Compound  Space group  Method  Result  experiment
InAgP2Se6  P-31c, No. 163  hybrid DFT (HSE06)  calculated min. direct gap 1.58 eV; calculated E_gap with SO coupling 1.43 eV  -
defect stannite zinc indium selenide  -  hybrid DFT (HSE06)  calculated min. direct gap 1.81 eV; calculated E_gap with SO coupling 1.66 eV; calculated direct band gap with SOC 1.66 eV  ZnIn2Se4 (I-42m): band gap = 1.82 eV (film, 293 K, optical absorption)
SnIn2S  I-42d, No. 122  hybrid DFT (HSE06)  calculated min. direct gap 0.29 eV; calculated E_gap with SO coupling 0.21 eV; calculated direct band gap with SOC 0.25 eV  -
GdMoN3  C2/c  DFT (r2SCAN)  calculated min. direct gap 2.41 eV  -
IrCoTlCl6  C2, No. 5  r²SCAN+U+rVV10  calculated min. direct gap 2.15 eV; calculated E_gap with SO coupling 1.89 eV  -
CsNaFeO3  Cmcm  hybrid DFT (HSE06)  calculated min. direct gap 1.58 eV  -
ZnNaCsBr4  P2_1/m, No. 11  r²SCAN+rVV10  calculated min. direct gap 4.28 eV  -
LiNa4IO6  C2/m, No. 12  hybrid DFT (HSE06)  calculated min. direct gap 4.41 eV; calculated E_gap with SO coupling 4.15 eV; calculated direct band gap with SOC 4.42 eV  -